formula & space group & case & experiment & theory & result \\
\hline
MgMnTe2 & P-4m2 & - & - & PBE & largest single-site spin moment (m_max) 4.167 μ_B \\
NiBrI & R3m, No. 160 & +3% biaxial strain in the (0001) plane, other dimensions held & - & PBE+D3(BJ) & largest single-site spin moment (m_max) 1.278 μ_B; strain energy Es 13.50 meV atom⁻¹; mean in-plane stress σ∥ (positive = tensile) 2.740 GPa \\
LaGdO3 (lanthanum gadolinium oxide) & P3m1, No. 156 & - & - & PW91 & largest single-site spin moment (m_max) 6.891 μ_B \\
Mn5O8 & C2/m, No. 12 & - & ordered moment = 2.4 μB (for Mn, 9 K, neutron powder diffraction) & PBEsol & largest single-site spin moment (m_max) 3.916 μ_B \\
LiFeTiO4 & C2, No. 5 & - & - & PBEsol+U & largest single-site spin moment (m_max) 3.821 μ_B \\
GeCr2SiTe6 & R3, No. 146 & +2.25% shear strain between [1-100] and [11-20] & - & r²SCAN+rVV10 & largest single-site spin moment (m_max) 3.240 μ_B \\
Co5C8 & F-43m, No. 216 & - & - & LDA & largest single-site spin moment (m_max) 0.002 μ_B \\
CaCr2B2O7 & R-3c, No. 167 & - & - & r2SCAN & largest single-site spin moment (m_max) 2.730 μ_B \\